First-principles data

SOGGA predicts that monoclinic Cd2Se3Sn2Te (#12) has a mean atomic volume of 25.0 Å3/atom.
r2SCAN predicts that CsCd4Bi3 (P4/mmm) (+2.4% uniaxial strain along [110]) has a mean atomic volume of 34.5 Å3/atom.
r2SCAN predicts that NbW6Mo (P4/mmm) has a mean atomic volume of 16.1 Å3/atom.
rVV10 predicts that CBr3F (Pnma) (at 6 GPa) has a mean atomic volume of 20.1 Å3/atom.
PBEsol gives monoclinic iron silver copper oxide (FeAg2CuO4) (#10) (remark: doubtful) a mean atomic volume of 11.5 Å3/atom.
HSE06 gives triclinic HLi2PSe4 (#1) a mean atomic volume of 22.2 Å3/atom.
MACE-MPA-0 (machine-learned potential) gives monoclinic Sb2Se3Sn3Te3 (#12) a mean atomic volume of 30.5 Å3/atom.
PBEsol gives hexagonal CN2Pb (#194) a mean atomic volume of 17.1 Å3/atom. As measured, CN2Pb (Pna21) has a volume of 15.75 Å³/atom (diffraction).